First-principles data

According to r2SCAN+rVV10, Ag2HgSiTe3Se (space group Cm, no. 8) has a volume of 29.3 A^3/atom.
According to r2SCAN+U+rVV10, Ba2CuO2I (space group P2_1/m, no. 11) has a volume of 27.8 A^3/atom. Experiment gives Ba2CuO2I (P21/m) a volume of 28.10 Å³/atom (diffraction).
According to r2SCAN+U, Sr2GdCu2TaO8 (space group I4/mcm, no. 140) has a volume of 12.4 A^3/atom.
According to r2SCAN, Na2NdP5O15 (space group Cc, no. 9) has a volume of 12.8 A^3/atom.
At the r2SCAN level, Ba2CoTeO6 (space group P-3m1) shows a volume of 13.9 A^3/atom.
At the r2SCAN level, IrIn2 (space group Fddd, no. 70) shows a volume of 20.0 A^3/atom.
At the r2SCAN level, MnFeAl (space group P63/mmc) shows a volume of 13.3 A^3/atom.
At the r2SCAN level, AgHg2InS4 (space group Cm) shows a volume of 25.4 A^3/atom.
At the r2SCAN+U level, Mg2MoO4 (space group P4_122, no. 91) shows a volume of 11.3 A^3/atom.
At the r2SCAN+rVV10 level, Ag3SbTe4 (space group C2/m, no. 12) shows a volume of 26.2 A^3/atom.
According to r2SCAN+U+rVV10, delafossite CuRhO2 has a volume of 11.6 A^3/atom. Experimentally, it has a volume of 11.71 Å³/atom (diffraction).
According to r2SCAN+rVV10, NdBi2 (space group Cmcm, no. 63) (no spin) has a volume of 30.6 A^3/atom.
According to r2SCAN+rVV10, NaBiSe2 (space group R-3m) has a volume of 26.4 A^3/atom.
According to r2SCAN, PtGeTe (space group P213) has a volume of 20.8 A^3/atom.
According to r2SCAN, NaRuO4 (sodium perruthenate) (space group I4_1/a, no. 88) has a volume of 13.4 A^3/atom.
At the r2SCAN+U level, CuFeAu2O4 (space group P2/m) shows a volume of 12.1 A^3/atom.
At the r2SCAN level, Hf3Ni4Sb4 (space group I-42m, no. 121) shows a volume of 19.8 A^3/atom.